When CsNaIn2O2 (Cm) is calculated with LDA, the electron effective mass m* is 0.41 m0.
When AuCuBa2O4 (P4/mmm) ((100) in-plane biaxial strain of -3%, no out-of-plane cell relaxation) is calculated with HSE06 (remark: without LO-TO splitting), the top zone-centre optical mode is 653 cm^-1.
We ran PBEsol+U on MgCu2SiS3Se (Cm) and found that its volume is 19.1 A^3/atom.
We ran r2SCAN on Ir (R-3m) and found that its ρλ figure of merit for basal-plane transport is 4.311 10⁻¹⁶ Ω m² and its (ρλ)_c is 5.576 10⁻¹⁶ Ω m².
We ran r2SCAN+rVV10 on HfCd2O4 (C2/m) ((001)-plane biaxial strain: +1.5%) and found that its strain energy per atom is 2.765 meV/atom and its avg. in-plane stress (+ = tension) is 2.173 GPa.
When AlLuB2O6 (R-3) is calculated with PBEsol, the C33 is 231.4 GPa, the C44 is 81.57 GPa, the VRH Poisson's ratio is 0.284, the longitudinal sound speed in the polycrystalline material is 7.393 km/s, the polycrystalline transverse sound velocity is 4.057 km/s and the θ_D from the mean sound velocity is 636.6 K.
We ran r2SCAN on V3W5 (Im-3m) (on the lattice of Ta3W5) and found that its avg. NN distance r_NN is 2.782 angstrom and its mean bond length between the V site and its 8 nearest neighbours is 2.782 angstrom.
When RbBrF6 (R-3m) ((10-10)-plane biaxial strain: -1.5%) is calculated with WC, the softest optical mode frequency at q = 0 (negative if unstable) is -37.90 cm^-1.
We ran PBEsol on AuCd2AlSe4 (I-42m) and found that its softest optical mode frequency at q = 0 (negative if unstable) is 11.24 cm^-1.
We ran PBEsol on Au2AgCsSe2 (C2/m) (remark: without LO-TO splitting) and found that its top zone-centre optical mode is 254 cm^-1.
We ran M06-SX on ZnHgCd2Se3S (Pmm2) ((001)-plane biaxial strain: -1.2%) and found that its calculated energy gap is 1.26 eV.
We ran PBEsol on MgScAg4 (F-43m) and found that its highest Γ-point phonon frequency of the simulation cell is 270.9 cm^-1, its VRH Poisson's ratio is 0.328, its longitudinal sound speed in the polycrystalline material is 4.420 km/s, its polycrystalline transverse sound velocity is 2.237 km/s and its θ_D from the mean sound velocity is 281.2 K.
We ran r2SCAN+D3(BJ) on ZnHgMg2S4 (P3m1) and found that its softest optical mode frequency at q = 0 (negative if unstable) is 27.10 cm^-1, its one-third of the trace of the high-frequency dielectric tensor is 5.047 and its static refractive index n(0) averaged over directions is 2.247.
We ran PET-OMAD-S (machine-learned potential) on InScSe2 (R-3m) and found that its volume is 24.2 A^3/atom.
We ran r2SCAN on Zn3Mg3S2Te3Se (Cm) (ε = +2% along [010], all other strain components zero) (remark: without LO-TO splitting) and found that its top zone-centre optical mode is 322 cm^-1.
When NiTiAs (P63/mmc) is calculated with r2SCAN (remark: doubtful: it relaxed to a cell whose proportions differ from the given one's by over 8%), the volume is 14.3 A^3/atom.
When Al2Ca3O6 (I4/mmm) is calculated with PBEsol, the volume is 11.4 A^3/atom. As measured, Al2Ca3O6 (Pm-3m) has a volume of 13.43 Å³/atom (diffraction).
When W3Nb (Immm) is calculated with PBEsol, the polycrystalline transverse sound velocity is 2.782 km/s and the θ_D from the mean sound velocity is 366.9 K.
We ran LDA on Pd2RbCs3Te4 (C2) and found that its calculated E_g^dir is 0.962 eV.
When InGa6P4Sb3 (Cm) is calculated with r2SCAN+D3(BJ)-ATM, the ΔE_f is -0.31 eV atom⁻¹.
We ran PBEsol on BaSn2F6 (Immm) and found that its ΔE_f is -2.75 eV atom⁻¹.
We ran PBEsol+DMFT on CrTiN (P4/nmm) and found that its largest persistent d-electron local moment in the paramagnet is 0.212 μB, its maximum instantaneous local moment of a d shell is 1.950 μB and its quasiparticle mass enhancement is 1.281.
We ran vdW-DF3-opt2 on SnAg2Ca (P4/mmm) and found that its volume is 21.8 A^3/atom.
When InGa3P2Bi2 (Amm2) is calculated with TPSS (remark: doubtful: it includes the strain energy of another functional's geometry), the ΔE_f is -0.02 eV atom⁻¹.